ordered HgSe$_{0.5}$Te$_{0.5}$ (P$\bar{4}$m2) | DFT (LDA) | min. optical phonon freq. at Γ (imag. as negative): 16.97 cm^-1
ordered ZrS$_{1.25}$Se$_{0.75}$ (Cm) | DFT (PBE) | V/N: 24.7 A^3/atom
CdZn2O3 (P63mc) | DFT (PBEsol) | elastic stiffness constant C$_{44}$: 21.32 GPa | Hill-averaged Poisson ratio: 0.394 | isotropic aggregate V$_{P}$: 5.152 km s⁻¹ | transverse wave speed c$_{T}$ in a polycrystalline solid: 2.155 km s⁻¹ | Debye temperature from elastic constants: 307.9 K
α-quartz silicon dioxide, (0001) in-plane biaxial strain of +1% | r2SCAN+D3(BJ) | theoretical bandgap energy: 6.40 eV; vs observed: unstrained SiO2 (quartz, P3121): band gap = 9.0 eV (approximate)
ordered PtNiSi$_{0.5}$Ge$_{1.5}$ (Pm) | DFT (r2SCAN) | V/N: 14.6 A^3/atom
Pt$_{3}$Fe (P4/mmm), (001) in-plane biaxial strain of +2.4% | MACE-MPA-0 (machine-learned potential) | E$_{strain}$: 14.95 meV per atom | mean in-plane stress σ$_{∥}$ (positive = tensile): 6.224 GPa
Al$_{3}$P$_{2}$As (P$\bar{3}$m1), (0001) in-plane biaxial strain of +3% | DFT (PBEsol) | electronic density of states near the Fermi level (within about 0.2 eV): 0.356 states/eV per atom | E$_{strain}$: 14.37 meV per atom | mean in-plane stress σ$_{∥}$ (positive = tensile): 4.534 GPa
Ge4P2BrCl, sheet | DFT (LDA) (remark: doubtful) | VBM depth below vacuum: 5.60 eV
Rb5Hg3 (P3m1) | DFT (PBE) (remark: doubtful) | cell length c: 22.77 Å
CuAgCl2 (P4/mmm) | DFT (PBE) | K$_{0}$: 48 GPa
MnBi (P63/mmc) | DFT (PBEsol) | V/N: 21.8 A^3/atom; vs observed: volume = 24.50 Å³/atom (diffraction)
NbInSe2Te2 (P-6m2, #187) | SCAN | electronic density of states near the Fermi level (within about 0.2 eV): 1.145 states/eV per atom
ordered Ge$_{0.75}$Si$_{0.25}$ (P6$_{3}$mc), (0001) in-plane biaxial strain of -0.8% | MACE-MPA-0 (machine-learned potential) | E$_{strain}$: 1.566 meV per atom | mean in-plane stress σ$_{∥}$ (positive = tensile): -1.410 GPa
GeSi3C6 (Cm), +1% biaxial strain in the (001) plane | MACE-MPA-0 (machine-learned potential) (remark: doubtful: this method may have relaxed the cell to another structure than the given one) | E$_{strain}$: 1.231 meV per atom | mean in-plane stress σ$_{∥}$ (positive = tensile): 1.873 GPa
CsKCl2 (R-3m), -0.5% biaxial strain in the (0001) plane | DFT (PBE) | V/N: 37.7 A^3/atom
trigonal elemental selenium (P3$_{2}$21), (10$\bar{1}$0) in-plane biaxial strain of -1.2% | PBE+D3(BJ) (remark: doubtful) | static dielectric constant κ: 25.7; vs observed: unstrained Se (hexagonal, P3121): static permittivity = 8.5 (300 K)
ordered Ta$_{0.5}$Nb$_{0.5}$As$_{0.5}$P$_{0.5}$ (Imm2) | r2SCAN+rVV10 | avg. Fermi velocity v$_{F}$: 3.510 10⁵ m/s
YScIn$_{4}$N$_{6}$ (Cm) | DFT (r2SCAN) (remark: doubtful) | direction-averaged hole mass m$_{h}$ (harmonic mean): 3.619 m_e
stannite Cu$_{2}$HgSiTe$_{4}$ (I$\bar{4}$2m) | DFT (r2SCAN) | lattice parameter a: 6.152 Å | cell length c: 11.85 Å | density: 6.416 g cm⁻³ | mean NN distance: 2.596 Å; vs observed: a = 6.092, c = 11.831 Å (tetragonal), density = 6.551 g/cm³ (stannite, 300 K, X-ray)
CoFe (Cmmm) | DFT (LDA) | V/N: 10.5 A^3/atom; vs observed: CoFe (Pm-3m): volume = 11.66 Å³/atom (diffraction)
Cd2Zn3SeTe4 (R3m), at 1.5 GPa | DFT (PBEsol) | theoretical bandgap energy: 0.55 eV
AgIn$_{2}$Sn (Cmmm) | revTPSS (remark: doubtful: it includes the strain energy of another functional's geometry) | ΔH$_{f}$: 0.05 eV/atom
cubic SrNbO$_{3}$, (001) in-plane biaxial strain of -1.2% | PET-OMat-S (machine-learned potential) | V/N: 13.4 A^3/atom; vs observed: unstrained SrNbO3 (Pnma): volume = 13.07 Å³/atom (diffraction)
Pb$_{2}$ZnF$_{6}$ (I4/mmm) | rVV10 | theoretical minimum direct energy gap: 4.029 eV